Simulation summary

formula & symmetry & case & expt. & method & result \\
\hline
ZrTa₂Ru₃ & P4/mmm, tetragonal & - & - & WC & electronic DOS in a window of about ±0.2 eV centered on the Fermi energy 0.840 states/eV per atom \\
CsKH₂S₂ & Pm, monoclinic & biaxial ε∥ = -1%, (100) plane & - & evGW@r²SCAN & theoretical band gap Eg 6.41 eV \\
TiNiCo₄ & F-43m, cubic & - & - & rev-vdW-DF2 & magnetic moment per atom 0.89 μB/atom \\
Al4SiC4 & P63mc & - & volume 11.20 Å³/atom (298 K, diffraction) & DFT (PBEsol) & V/N 11.2 Å³/atom \\
Cs2AlBr5 & P4/mmm & - & - & SCAN & formation energy -1.79 eV/atom \\
BaTa₂F₆ & P-31m, trigonal & - & - & DFT (PBEsol) & lowest zone-center optical phonon frequency (negative if imaginary) 83.61 cm^-1 \\
Mg2Zn3S3Te2 & R3m & - & - & hybrid DFT (HSE06) & formation energy -1.01 eV/atom \\
Hf₂ZrNi₄Sb₄ & I-42m, tetragonal & - & - & DFT (r2SCAN) & formation energy -0.69 eV/atom \\
HfSi & F-43m, cubic & - & HfSi (Pnma): formation enthalpy -142 kJ/mol, or -0.737 eV/atom (298 K) & SevenNet-l3i5 (machine-learned potential) & formation energy 0.64 eV/atom \\
ScInAl₂N₄ & R3m, rhombohedral & biaxial ε∥ = +1.5%, (0001) plane & - & DFT (PBEsol) & energy difference ΔE with respect to the unstrained lattice 7.022 meV/atom; average in-plane stress (tensile positive) 7.525 GPa \\
Mo4Ni3 & P6/mmm & - & - & DFT (r2SCAN) & V/N 13.3 Å³/atom \\
LaPtSbO₆ & P312, trigonal & - & - & DFT (r2SCAN) & V/N 14.0 Å³/atom \\
NaCl-type BaPo & - & - & - & PBEsol0 & theoretical band gap Eg 2.61 eV \\
NbAsS & Immm, orthorhombic & +3% [001] uniaxial strain & - & DFT (r2SCAN) & lowest zone-center optical phonon frequency (negative if imaginary) 72.18 cm^-1 \\
YHfZr₂ & P4/mmm, tetragonal & - & - & DFT (PBEsol) & density 7.909 g/cm3; average nearest-neighbor distance ⟨dNN⟩ 3.213 Å; a-axis length 4.574 Å; c-axis length 4.515 Å; mean distance d_avg of the 12 nearest atoms from the Y site 3.220 Å \\
Ni₃Pb & Pm-3m, cubic & lattice fixed to that of Pt₃Pb & - & hybrid DFT (HSE06) & electronic DOS in a window of about ±0.2 eV centered on the Fermi energy 0.232 states/eV per atom; spin polarization near the Fermi level 42.84 %; largest local spin magnetic moment μ_spin 0.775 μ_B \\